Calculated properties

DFT (r2SCAN) predicts that LaTaNbIr2 intermetallic (I-4m2, No. 119) has a mean atoms-in-molecules (AIM) charge on La of 1.51 e, a mean atoms-in-molecules (AIM) charge on Ta of 1.19 e, a mean atoms-in-molecules (AIM) charge on Nb of 1.16 e and a mean atoms-in-molecules (AIM) charge on Ir of -1.93 e.
r²SCAN+rVV10 predicts that BaY2Se4 (barium yttrium selenide) (Cmcm, No. 63) has an average volume per atom of 28.8 Å³/atom.
DFT (r2SCAN) gives ZrMn6Fe6 intermetallic (Cm, No. 8) an elastic stiffness C11 of 206 GPa, an elastic stiffness C12 of 58.7 GPa, an elastic stiffness C13 of 75.3 GPa, an elastic stiffness C22 of 245 GPa, an elastic stiffness C23 of 47.0 GPa and an elastic stiffness C33 of 210 GPa.
r²SCAN+rVV10 predicts that La3AsP2 (I4/mmm, No. 139) has an As-site V_zz of 0.60 ×10²¹ V/m², an As-site field-gradient asymmetry parameter of 0.00, a magnitude of C_Q(As) of 4.53 MHz, a highest NQR transition frequency for As of 2.27 MHz, a P-site V_zz of -0.18 ×10²¹ V/m² and a P-site field-gradient asymmetry parameter of 0.00.
hybrid DFT (HSE06) gives CuP2 (copper phosphide) (P2_1/c, No. 14) a computed E_gap of 1.53 eV. Measurements on it find a band gap of 1.51 eV (optical absorption edge at room temperature).
DFT (r2SCAN) predicts that Ta3V2B6 (tantalum vanadium boride) (Cmmm, No. 65) has a compression modulus of 298 GPa.
r²SCAN+U gives Tl2Nb6VCl18 (thallium niobium vanadium chloride) (R-3, No. 148) an E_form of -1.50 eV/atom.
DFT (r2SCAN) predicts that YZrCo4 (F-43m) has an Y-site V_zz of 0.00 ×10²¹ V/m², a Zr-site V_zz of 0.00 ×10²¹ V/m², a Co-site V_zz of -4.46 ×10²¹ V/m², a Co-site field-gradient asymmetry parameter of 0.00, a magnitude of C_Q(Co) of 45.3 MHz and a highest NQR transition frequency for Co of 9.70 MHz.